DFT results

compound; symmetry; system; method; result; lab value
Rb₂Ag₂ZrSe₄; C222, no. 21; -; LDA; electron effective mass 0.31 electron masses; -
FeCo₆Ge; P6̄m2, no. 187; -; PBEsol; "lattice constant a 4.963 Å; lattice constant c 4.012 Å; density 9.352 g/cm³; mean distance to the nearest neighbour 2.464 Å"; -
Ru3Ga; Fm-3m; on the lattice of Co3Ga; LDA; calculated band gap 0.00 eV; -
C₄H₇BrINS₂; Cc, no. 9; -; HSE06; "lattice constant a 16.78 Å; lattice constant b 6.017 Å; lattice constant c 13.36 Å; density 2.088 g/cm³; mean distance to the nearest neighbour 1.392 Å; β of the conventional cell 126.7 °"; a = 15.687, b = 5.807, c = 12.675 Å (293 K, X-ray diffraction, on the paper's own axes)
Zr₆AgAu; Pm3̄, no. 200; -; r2SCAN; volume 21.1 Å³ per atom; -
VRuCoIn; P4mm, no. 99; -; r2SCAN+SOC; "density of states within about 0.2 eV of the Fermi level 0.554 states/eV per atom; largest spin moment on one atom 1.357 μB; largest orbital moment on one atom, in size 0.044 μB"; -
Cr₅W₂; I4/mmm, no. 139; -; r2SCAN; volume 12.7 Å³ per atom; -
Mn₂PtPdNi₂; P4/mmm, no. 123; under 2 GPa; MACE-MPA-0 (machine-learned potential); volume 13.5 Å³ per atom; -